In experiments on Sc2Te3 (Fddd), a = 8.222, b = 11.629, c = 24.608 Å (298 K, diffraction, on the paper's own axes). In experiments on Sc2Te3 (phase not stated), the density is 5.29 g/cm³. Sc2Te3 (Fddd) was studied in HSE06, where its unit-cell edge length a equals 8.304 Å, its b-axis length equals 11.71 Å, its c-axis length equals 24.78 Å, its volumetric mass density equals 5.212 g/cm3, its mean nearest-neighbour distance equals 2.903 Å and its mean bond length at the Te site for 4-fold coordination equals 2.922 Å.